DFT results

At the DD-RSH-CAM with spin-orbit coupling level, wurtzite MgTe (P63mc) shows a computed band gap of 3.79 eV. In experiments on it, the band gap is 3.49 eV (β, wurtzite, direct). At the r2SCAN+rVV10 level, Ce2OBr (I-4m2) shows a largest atom-resolved magnetic moment of 1.07 μB, a magnetisation μ_0M of 0.00 T and an energy change from FM to the most stable non-FM ordering of -14 meV per magnetic atom. At the a study of an altermagnet's splitting in HSE06 (with r2SCAN's k-mesh correction) level, CsAgCoF6 (P4_1, no. 76) (remark: from a coarse k-mesh) shows a HSE06 mean altermagnetic band splitting of 0.041 eV. At the a test of r2SCAN+U+rVV10's magnetic order (no splitting calculated) level, K2VBr4F2 (I4/mmm, no. 139) shows a HSE06 mean altermagnetic band splitting of 0.000 eV. At the r2SCAN+rVV10 level, CsNaPtSb2 (Cmcm) shows a computed band gap of 0.47 eV. According to r2SCAN+U, V2F5 (C2, no. 5) has a density of states at the Fermi level of 0.223 per eV per atom. According to DFT (PBE), CaOs4B4 (P42/n) (no spin) has an incompressibility of 242 GPa. According to r2SCAN+rVV10, NaGdBr4 (P-1, no. 2) has a V/N of 29.2 Å^3/atom. At the r2SCAN meta-GGA level, CoMnS2 (R3m, no. 160) shows a V/N of 19.5 Å^3/atom. According to r2SCAN meta-GGA, Ca2EuSiO5 (P4mm) has a computed min. direct gap of 0.19 eV. According to r2SCAN meta-GGA, Co3InPbSn (P6/mmm, no. 191) has a net magnetic moment μ of 0.00 μB/atom. According to r2SCAN meta-GGA, KCeS2 (R-3m, no. 166) has a crystallographic density D_x of 3.55 g/cm³, an E_compound − E_competing phases of -147 meV per atom and a cohesive energy (E_coh) of 4.84 eV atom⁻¹. According to r2SCANh, wadeite-type K2TiSi3O9 has an enthalpy of formation of -3.00 eV atom⁻¹. Experimentally, K2TiSi3O9 (P63/m) has a formation enthalpy of -4395.1 kJ/mol (wadeite, 298 K, drop-solution calorimetry). At the r2SCAN meta-GGA level, CoFeVO4 (Imma, no. 74) shows a crystallographic density D_x of 5.26 g/cm³, an E_compound − E_competing phases of -5 meV per atom and a cohesive energy (E_coh) of 5.55 eV atom⁻¹. According to G₀W₀@r2SCAN, defect chalcopyrite HgIn2Se4 (start: r²SCAN) has a minimum direct G0W0 band gap (r2SCAN starting point) of 1.64 eV and a r2SCAN-based G0W0 direct–fundamental gap difference of 0.00 eV. In experiments on it, the band gap is 1.45 eV. According to r2SCAN meta-GGA, V2Sb (Pmmn, no. 59) has a V/N of 17.6 Å^3/atom. According to DFT (PBE), LaMgRh (P-62m, no. 189) has a net magnetic moment μ of 0.00 μB/atom. According to r2SCAN+U, MnSbO2(OH) (Cc, no. 9) has a crystallographic density D_x of 4.84 g/cm³ and an E_compound − E_competing phases of 52 meV per atom. At the r2SCAN+rVV10 level, NaTl2O2F3 (R-3m, no. 166) shows a V/N of 16.0 Å^3/atom. At the r2SCAN meta-GGA level, Ba4Fe4O9F2 (C2, no. 5) shows an enthalpy of formation of -2.53 eV atom⁻¹. At the r2SCAN meta-GGA level, LiMn6ZnC2 (Imm2) shows a net magnetic moment μ of 0.00 μB/atom. At the DFT (PBE) level, Sr2OsH6 (Fm-3m, no. 225) shows a computed min. direct gap of 2.47 eV. At the r2SCAN meta-GGA level, Li5Ca3MnN6 (P2_1/m, no. 11) shows a V/N of 11.8 Å^3/atom. At the r2SCAN+rVV10 level, Sr2ScO3I (P4/nmm, no. 129) shows a rigidity modulus of 32 GPa and an elastic modulus of 79 GPa.